Simulation summary

lithium tin vanadium oxide (Li2SnV2O6) (space group Pnma, #62), double counting: following, bands: pbesol, kelvin: 600 by PBEsol+DMFT at 600 K, paramagnetic => gap of the paramagnet by DMFT 1.3 eV, paramagnet's largest lasting local moment along one axis by DMFT 1.94 μB, largest instantaneous local moment along one axis by DMFT 2.14 μB
Gd2RuO5 (space group Pnma), double counting: following, bands: pbesol, kelvin: 600 by PBEsol+DMFT at 600 K, paramagnetic => gap of the paramagnet by DMFT 0.0 eV, paramagnet's largest lasting local moment along one axis by DMFT 1.63 μB, largest instantaneous local moment along one axis by DMFT 2.04 μB
beta-MnO2, double counting: following, bands: pbesol, kelvin: 600 by PBEsol+DMFT at 600 K, paramagnetic => gap of the paramagnet by DMFT 1.5 eV, paramagnet's largest lasting local moment along one axis by DMFT 2.92 μB, largest instantaneous local moment along one axis by DMFT 3.12 μB; vs measured: MnO2 (P42/mnm): band gap 0.26 eV (powder)
alpha-NaMnO2, double counting: following, bands: pbesol, kelvin: 600 by PBEsol+DMFT at 600 K, paramagnetic => gap of the paramagnet by DMFT 2.5 eV, paramagnet's largest lasting local moment along one axis by DMFT 3.90 μB, largest instantaneous local moment along one axis by DMFT 3.98 μB
AlVBO4 (space group Pnma, #62), double counting: following, bands: r2scan, kelvin: 600 by r2SCAN+DMFT at 600 K, paramagnetic => gap of the paramagnet by DMFT 4.4 eV, paramagnet's largest lasting local moment along one axis by DMFT 3.00 μB
Ti2O3 (space group Pbcn), double counting: following, bands: r2scan, kelvin: 600 by r2SCAN+DMFT at 600 K, paramagnetic => gap of the paramagnet by DMFT 0.0 eV, paramagnet's largest lasting local moment along one axis by DMFT 0.64 μB, largest instantaneous local moment along one axis by DMFT 1.32 μB; vs measured: Ti2O3 (phase not stated): band gap 0.2 eV (semiconducting phase below 390 K)
magnesium manganese oxide (Mg3Mn2O5) (space group R-3m, #166), double counting: following, bands: pbesol, kelvin: 600 by PBEsol+DMFT at 600 K, paramagnetic => gap of the paramagnet by DMFT 4.5 eV, paramagnet's largest lasting local moment along one axis by DMFT 4.85 μB, largest instantaneous local moment along one axis by DMFT 4.86 μB
TiBO3 (space group C2/c, #15), double counting: following, bands: pbesol, kelvin: 600 by PBEsol+DMFT at 600 K, paramagnetic => gap of the paramagnet by DMFT 1.5 eV, paramagnet's largest lasting local moment along one axis by DMFT 0.98 μB, largest instantaneous local moment along one axis by DMFT 1.30 μB
magnesium iron oxide (MgFe4O5) (space group P-1, #2), double counting: following, bands: pbesol, kelvin: 600 by PBEsol+DMFT at 600 K, paramagnetic => gap of the paramagnet by DMFT 2.4 eV, paramagnet's largest lasting local moment along one axis by DMFT 3.85 μB, largest instantaneous local moment along one axis by DMFT 3.87 μB
barium chromium sulfide (BaCrS3) (space group P2_12_12_1, #19), double counting: following, bands: pbesol, kelvin: 600 by PBEsol+DMFT at 600 K, paramagnetic => gap of the paramagnet by DMFT 0.3 eV, paramagnet's largest lasting local moment along one axis by DMFT 2.06 μB, largest instantaneous local moment along one axis by DMFT 2.55 μB
Li3Fe2O5 (space group Cm), double counting: following, bands: pbesol, kelvin: 600 by PBEsol+DMFT at 600 K, paramagnetic => gap of the paramagnet by DMFT 0.0 eV, paramagnet's largest lasting local moment along one axis by DMFT 4.59 μB, largest instantaneous local moment along one axis by DMFT 4.63 μB
Fe3O4 (space group Imma), double counting: following, bands: pbesol, kelvin: 600 by PBEsol+DMFT at 600 K, paramagnetic (remark: probably too wide) => gap of the paramagnet by DMFT 3.3 eV
lanthanum molybdenum oxide (La2MoO5) (space group Pnma, #62), double counting: following, bands: pbesol, kelvin: 600 by PBEsol+DMFT at 600 K, paramagnetic => gap of the paramagnet by DMFT 0.6 eV, paramagnet's largest lasting local moment along one axis by DMFT 1.77 μB, largest instantaneous local moment along one axis by DMFT 2.15 μB
lithium copper manganese oxide (LiCuMn2O4) (space group C2/m, #12), double counting: following, bands: pbesol, kelvin: 600 by PBEsol+DMFT at 600 K, paramagnetic => gap of the paramagnet by DMFT 1.5 eV, paramagnet's largest lasting local moment along one axis by DMFT 3.90 μB, largest instantaneous local moment along one axis by DMFT 3.98 μB
magnesium manganese oxide (Mg5Mn3O8) (space group R-3m, #166), double counting: following, bands: pbesol, kelvin: 600 by PBEsol+DMFT at 600 K, paramagnetic => gap of the paramagnet by DMFT 4.1 eV, paramagnet's largest lasting local moment along one axis by DMFT 4.83 μB, largest instantaneous local moment along one axis by DMFT 4.85 μB
silver vanadium fluoride (AgVF5) (space group C2/c, #15), double counting: following, bands: pbesol, kelvin: 600 by PBEsol+DMFT at 600 K, paramagnetic => gap of the paramagnet by DMFT 0.0 eV, paramagnet's largest lasting local moment along one axis by DMFT 1.95 μB, largest instantaneous local moment along one axis by DMFT 2.14 μB
V2SiO4 (space group Pnma, #62), double counting: following, bands: pbesol, kelvin: 600 by PBEsol+DMFT at 600 K, paramagnetic => gap of the paramagnet by DMFT 2.9 eV, paramagnet's largest lasting local moment along one axis by DMFT 2.95 μB, largest instantaneous local moment along one axis by DMFT 3.02 μB
yttrium nickel aluminum oxide (YNi3Al4O12) (space group Im-3, #204), double counting: following, bands: r2scan, kelvin: 600 by r2SCAN+DMFT at 600 K, paramagnetic => gap of the paramagnet by DMFT 1.2 eV, paramagnet's largest lasting local moment along one axis by DMFT 1.03 μB, largest instantaneous local moment along one axis by DMFT 1.33 μB
beryllium nickel aluminum oxide (BeNiAlO4) (space group Pnma, #62), double counting: following, bands: pbesol, kelvin: 600 by PBEsol+DMFT at 600 K, paramagnetic => gap of the paramagnet by DMFT 0.0 eV, paramagnet's largest lasting local moment along one axis by DMFT 0.99 μB, largest instantaneous local moment along one axis by DMFT 1.35 μB
actinium molybdenum oxide (Ac2MoO5) (space group Pnma, #62), double counting: following, bands: pbesol, kelvin: 600 by PBEsol+DMFT at 600 K, paramagnetic => gap of the paramagnet by DMFT 0.9 eV, paramagnet's largest lasting local moment along one axis by DMFT 1.78 μB, largest instantaneous local moment along one axis by DMFT 2.15 μB
KMnO2 (space group Cmcm), double counting: following, bands: pbesol, kelvin: 600 by PBEsol+DMFT at 600 K, paramagnetic => gap of the paramagnet by DMFT 3.0 eV, paramagnet's largest lasting local moment along one axis by DMFT 3.90 μB, largest instantaneous local moment along one axis by DMFT 3.98 μB
orthorhombic CaVO3 (space group Pnma), double counting: following, bands: r2scan, kelvin: 600 by r2SCAN+DMFT at 600 K, paramagnetic => gap of the paramagnet by DMFT 0.0 eV, paramagnet's largest lasting local moment along one axis by DMFT 0.59 μB, largest instantaneous local moment along one axis by DMFT 1.55 μB
YGeRuO6 (space group P312), double counting: following, bands: pbesol, kelvin: 600 by PBEsol+DMFT at 600 K, paramagnetic => gap of the paramagnet by DMFT 1.3 eV, paramagnet's largest lasting local moment along one axis by DMFT 2.42 μB, largest instantaneous local moment along one axis by DMFT 2.73 μB
Fe5O8 (space group P21/c), double counting: following, bands: pbesol, kelvin: 600 by PBEsol+DMFT at 600 K, paramagnetic => gap of the paramagnet by DMFT 0.6 eV, paramagnet's largest lasting local moment along one axis by DMFT 4.69 μB, largest instantaneous local moment along one axis by DMFT 4.72 μB
iron oxide (FeO) (space group Immm, #71), double counting: following, bands: pbesol, kelvin: 600 by PBEsol+DMFT at 600 K, paramagnetic => gap of the paramagnet by DMFT 2.3 eV, paramagnet's largest lasting local moment along one axis by DMFT 3.85 μB, largest instantaneous local moment along one axis by DMFT 3.87 μB
MnSi2B2O8 (space group P321, #150), double counting: following, bands: pbesol, kelvin: 600 by PBEsol+DMFT at 600 K, paramagnetic => gap of the paramagnet by DMFT 6.8 eV, paramagnet's largest lasting local moment along one axis by DMFT 4.90 μB, largest instantaneous local moment along one axis by DMFT 4.91 μB
Ti2Si2O7 (space group C2/m, #12), double counting: following, bands: r2scan, kelvin: 600 by r2SCAN+DMFT at 600 K, paramagnetic => gap of the paramagnet by DMFT 2.1 eV, paramagnet's largest lasting local moment along one axis by DMFT 0.98 μB, largest instantaneous local moment along one axis by DMFT 1.28 μB
magnesium iron vanadium oxide (MgFeV4O12) (space group P2/m, #10), double counting: following, bands: pbesol, kelvin: 600 by PBEsol+DMFT at 600 K, paramagnetic => gap of the paramagnet by DMFT 0.8 eV, paramagnet's largest lasting local moment along one axis by DMFT 3.82 μB, largest instantaneous local moment along one axis by DMFT 3.86 μB
ScCrO4 (space group I41/amd), double counting: following, bands: r2scan, kelvin: 600 by r2SCAN+DMFT at 600 K, paramagnetic => gap of the paramagnet by DMFT 0.0 eV, paramagnet's largest lasting local moment along one axis by DMFT 0.88 μB, largest instantaneous local moment along one axis by DMFT 1.78 μB
copper beryllium oxide (CuBe3O4) (space group I-42m, #121), double counting: following, bands: r2scan, kelvin: 600 by r2SCAN+DMFT at 600 K, paramagnetic => gap of the paramagnet by DMFT 4.1 eV, paramagnet's largest lasting local moment along one axis by DMFT 0.90 μB, largest instantaneous local moment along one axis by DMFT 0.96 μB
lanthanum palladium aluminum sulfide (La3PdAlS7) (space group P6_3, #173), double counting: following, bands: pbesol, kelvin: 600 by PBEsol+DMFT at 600 K, paramagnetic => gap of the paramagnet by DMFT 0.0 eV, mass enhancement by DMFT 1.10, electronic heat capacity coefficient γ by DMFT, per formula unit 4.5 mJ/(mol K²), paramagnet's largest lasting local moment along one axis by DMFT 0.11 μB, largest instantaneous local moment along one axis by DMFT 0.86 μB
CrP2O7 (space group P2_1, #4), double counting: following, kelvin: 600 by PBEsol+DMFT at 600 K, paramagnetic => gap of the paramagnet by DMFT 0.4 eV, paramagnet's largest lasting local moment along one axis by DMFT 2.00 μB, largest instantaneous local moment along one axis by DMFT 2.32 μB